First-principles data

tetragonal Li2NbSe2 (P-4m2, no. 115) by WC -> electronic density of states near the Fermi level (within about 0.2 eV) 1.058 states/eV per atom
Pb2SeTe (R-3m), -1% biaxial strain in the (0001) plane by DFT (LDA) -> atomic volume 29 A^3/atom
Zr4S5Se3, 2D form, strained +3.2% along both in-plane axes by DFT (r2SCAN) -> ionization potential 6.5 eV
KNaO (F-43m) by PBE+D3(BJ) -> calculated smallest direct gap 2.112 eV
orthorhombic ZrTi3N4 (Cmmm, no. 65) by DFT (PBE) -> electronic density of states near the Fermi level (within about 0.4 eV) 0.418 states/eV per atom
In2Al3P5 (Imm2), +1% biaxial strain in the (100) plane by PET-OMAD-S+D3(BJ) (machine-learned potential) -> atomic volume 22 A^3/atom
rhombohedral HgZnSeTe (R3m, no. 160) by PET-MAD-S 1.6 (machine-learned potential) -> atomic volume 29 A^3/atom
orthorhombic Co2NiSi6 (Fmmm, no. 69) by DFT (LDA) -> calculated VBM–CBM gap 0.0 eV
tetragonal Ba2FeTaO6 (P4/mmm, no. 123), -4.5% strain along the [110] axis, no transverse cell relaxation by DFT (PBEsol) (remark: not the ground state) -> electronic density of states near the Fermi level (within about 0.2 eV) 0.215 states/eV per atom, DOS spin polarization near EF -51.61 %, largest local spin magnetic moment μ_spin 3.120 μ_B, E_strained − E_unstrained 28.49 meV/atom, uniaxial tensile stress (negative in compression) -16.16 GPa
wurtzite CdS (P63mc, no. 186), -0.8% equibiaxial strain in (0001) by PET-OMat-S (machine-learned potential) -> E_strained − E_unstrained 0.937 meV/atom, average in-plane stress (tensile positive) -0.720 GPa
PbSiCSn (R3m) by DFT (LDA) -> atomic volume 19 A^3/atom
C15 Au2Bi by MACE-MPA-0 (machine-learned potential) -> atomic volume 22 A^3/atom [experimental value: volume = 20.87 Å³/atom (diffraction)]
tetragonal LaNi2P2 (I4/mmm, no. 139), +2% axial strain in the [110] direction by PET-MAD-S 1.6 (machine-learned potential) (remark: doubtful: it relaxed to a cell whose proportions differ from the given one's by over 8%) -> atomic volume 16 A^3/atom [experimental value: unstrained LaNi2P2 (I4/mmm): volume = 15.47 Å³/atom (diffraction)]
trigonal W2CrO9 (P-3m1, no. 164) by PET-OMAD-S (machine-learned potential) -> bulk modulus 224 GPa
BiSbSe3 (Cm) by r²SCAN+D3(BJ) -> electron effective mass 0.13 m_0
rhombohedral Sc2CO (R-3m, no. 166), +0.8% equibiaxial strain in (0001) by DFT (r2SCAN) -> lattice constant a 3.269 Å, c-axis lattice parameter 15.83 Å, D_calc 4.011 g/cm3, mean nearest-neighbour (NN) spacing 2.286 Å, shortest bond length from O to its first coordination sphere 2.336 Å, longest O–X distance (X = first-shell neighbor) 2.336 Å
orthorhombic Ta2VC3 (Immm, no. 71) by DFT (r2SCAN) -> electronic density of states near the Fermi level (within about 0.2 eV) 0.420 states/eV per atom
fcc Ca by SCAN -> atomic volume 43 A^3/atom [experimental value: volume = 43.34 Å³/atom (diffraction)]
orthorhombic PbTiO3 (Amm2, no. 38), lattice parameters set to PbZrO3 values by B3LYP -> calculated smallest direct gap 4.407 eV
Al3PAs2 (P3m1) by revPBE -> C13 33.45 GPa, C33 143.0 GPa, C44 37.83 GPa, Voigt-Reuss-Hill Poisson ratio ν_VRH 0.246, HV (empirical estimate) 6.453 GPa, longitudinal sound velocity vl (polycrystalline) 6.362 km/s
cubic Sc6Cr16Au7 (Fm-3m, no. 225) by DFT (PBE) -> net spin moment 0.0 μB/atom
hexagonal Nb3Te4 (P63/m, no. 176) by DFT (PBE) -> lattice constant a 10.79 Å, c-axis lattice parameter 3.636 Å, D_calc 7.147 g/cm3, mean nearest-neighbour (NN) spacing 2.802 Å, shortest bond length from Te to its first coordination sphere 2.786 Å, longest Te–X distance (X = first-shell neighbor) 2.994 Å [experimental value: a = 10.671, c = 3.647 Å (X-ray powder diffraction)]
monoclinic SnPtSe4 (P2/m, no. 10) by DFT (PBE) (remark: doubtful: it includes the strain energy of another functional's geometry) -> enthalpy of formation -0.4 eV atom⁻¹
monoclinic Cd3Zn2S3Se2 (Cm, no. 8), strained +1.12% in shear between [001] and [010] by DFT (PBEsol) -> mean nearest-neighbour (NN) spacing 2.407 Å, shortest bond length from Se to its first coordination sphere 2.434 Å, longest Se–X distance (X = first-shell neighbor) 2.627 Å